PBEsol run on trigonal Lu₂PdAl₆ (P3̄m1, trigonal) finished: average volume per atom = 18 A^3/atom
HSE06 run on SrPbLaTaO6 (Cm) finished: average volume per atom = 15 A^3/atom
r2SCAN run on tetragonal ZrS (P4/nmm, tetragonal), +2% equibiaxial strain in (001) finished: average volume per atom = 18 A^3/atom; vs experiment: unstrained ZrS (P4/nmm): volume = 19.88 Å³/atom (diffraction)
LDA run on wurtzite MgTe, under 4 GPa pressure finished: average volume per atom = 30 A^3/atom; vs experiment: MgTe (P63mc) at ambient pressure: volume = 32.42 Å³/atom (diffraction)
GFN1-xTB (tight binding) run on Ga3AlPAs3 (P3m1), -2% biaxial strain in the (0001) plane finished: average volume per atom = 22 A^3/atom
PBEsol run on orthorhombic Ti₂GaP (Cmcm, orthorhombic) finished: average volume per atom = 16 A^3/atom
HISS run on trigonal CsLiGeF₆ (P312, trigonal) finished: average volume per atom = 17 A^3/atom
PBEsol run on VGa2F4 (I4/mmm) (remark: doubtful) finished: average volume per atom = 17 A^3/atom
LDA run on tetragonal TaRu₃Ga₂ (P4/mmm, tetragonal) finished: average volume per atom = 14 A^3/atom
r2SCAN run on trigonal B₅AlN₄As₂ (P3m1, trigonal) finished: average volume per atom = 9 A^3/atom
PET-MAD-S 1.6 (machine-learned potential) run on orthorhombic Ga₄As₃Sb (Amm2, orthorhombic) finished: average volume per atom = 24 A^3/atom
PET-OMat-S (machine-learned potential) run on Ti2TaV3C4 (C2) finished: average volume per atom = 12 A^3/atom
PET-OMat-S (machine-learned potential) run on orthorhombic NiB₂ (Pmmn, orthorhombic) finished: average volume per atom = 8 A^3/atom
PBEsol run on Sc3Co (P63/mmc) finished: average volume per atom = 18 A^3/atom
LAK run on trigonal InGa₃N₂As₂ (P3m1, trigonal) finished: average volume per atom = 19 A^3/atom
PBEsol run on trigonal PbSi₄C₄Sn (P3m1, trigonal) finished: average volume per atom = 14 A^3/atom